When ZrSe2Cl2 (space group C2/m) is calculated with r²SCAN+rVV10, the energy of formation is -1.59 eV/atom.
We ran r2SCAN on SnTh2Po (space group R3m) and found that its density is 9.64 g/cm³, its energy above competing phases is 43 meV/atom, its cohesive energy is 5.10 eV/atom and its states at Fermi level is 0.34 per eV per atom.
When Ni2Ba (space group P2_1/m) is calculated with r2SCAN, the net moment is 0.37 μB/atom.
When TaHg2OF4 (space group P-1) is calculated with HSE06, the calculated least direct gap is 2.30 eV.
When RbHfS2 (space group P63/mmc) is calculated with r²SCAN+rVV10, the least plasma energy over polarisations is 1.22 eV, the share of sunlight that a flat surface absorbs is 59 %, the plasmonic quality −ε1/ε2 at 633 nm is 0.00 and the reflectance at 633 nm is 11 %.
When VCO4 (space group Cmm2) is calculated with r²SCAN+D4, the lowest optical vibration is 117 cm⁻¹, the highest vibration at Γ, with the longitudinal shift is 1792 cm⁻¹, the total width of the hyperbolic ranges is 831 cm⁻¹ and the lowest polar vibration is 117 cm⁻¹.
We ran PBEsol on TiIrSn4 (space group P4/nbm) and found that its energy of formation is -0.26 eV/atom.
We ran r2SCAN on LiSi8 (space group Cm) and found that its net moment is 0.00 μB/atom.
We ran PBEsol on rock-salt lanthanum monoselenide and found that its phonon-limited resistivity at 300 K is 17.4 μΩ cm. Experimentally, it has a resistivity of 50 μΩ cm (NaCl type).
We ran rev-vdW-DF2 on rutile-type osmium dioxide and found that its net moment is 0.00 μB/atom.
We ran r²SCAN+rVV10 on Rb2PbF6 (space group P-3m1) and found that its lowest optical vibration at Γ is 53 cm⁻¹ and its highest vibration at Γ, with the longitudinal shift is 525 cm⁻¹.
When cubic arsenic trioxide is calculated with r2SCAN, the static permittivity is 4.3. When As4O6 (Fd-3m) is measured, the static permittivity is 3.3 (senarmontite type).
When Rh2CaP2 (space group I4/mmm) (compare: structure) is calculated with PBE against the same structure, the energy in PBE above the lower structure in its try's report is 18 meV per atom.
We ran r²SCAN+rVV10 on InY3C (space group Pm-3m) and found that its net moment is 0.00 μB/atom.
When Hg3TiLi2 (space group P4/mmm) is calculated with r2SCAN (remark: the magnetic order is undecided), the largest atomic moment is 1.04 μB, the magnetisation is 0.14 T, the size of the spin polarisation at Fermi level is 3 % and the lead of parallel spins over the best other order is 3.1 meV per magnetic atom.
When stibiotantalite (TaSbO4) is calculated with HSE06, the calculated least direct gap is 4.16 eV and the calculated band gap with spin-orbit coupling is 4.08 eV. When it is measured, the band gap is 3.7 eV (powder, diffuse reflectance).